Calculated properties

CaLu₂ZrCu₄ (R3̄m), +1.5% axial strain in the [0001] direction
functional: DFT-PBE
a: 4.760 Å
unit-cell edge length c: 24.25 Å
theoretical density: 7.701 g/cm^3
avg. NN distance r_NN: 2.843 Å
minimum first-shell distance around Zr: 2.789 Å
largest Zr–ligand distance in the first coordination shell: 2.873 Å

WSTe (P6₃mc)
functional: r2SCAN+D3(BJ)
a: 3.343 Å
unit-cell edge length c: 13.16 Å
theoretical density: 8.961 g/cm^3
avg. NN distance r_NN: 2.522 Å

MoSnS₄ (Cmmm)
functional: DFT-r2SCAN
a: 8.047 Å
b-axis lattice constant: 8.129 Å
unit-cell edge length c: 3.881 Å
theoretical density: 4.486 g/cm^3
avg. NN distance r_NN: 2.425 Å

NaNO2 (Imm2), -2.4% biaxial strain in the (100) plane
functional: DFT-PBEsol
a: 3.642 Å
b-axis lattice constant: 5.288 Å
unit-cell edge length c: 5.387 Å
theoretical density: 2.209 g/cm^3
avg. NN distance r_NN: 1.563 Å
minimum first-shell distance around O: 1.266 Å
experiment: NaNO2 (Imm2): a = 3.502, b = 5.379, c = 5.521 Å (30 K, diffraction, on the paper's own axes); unstrained NaNO2 (body-centered orthorhombic, Imm2): density 2.168 g/cm³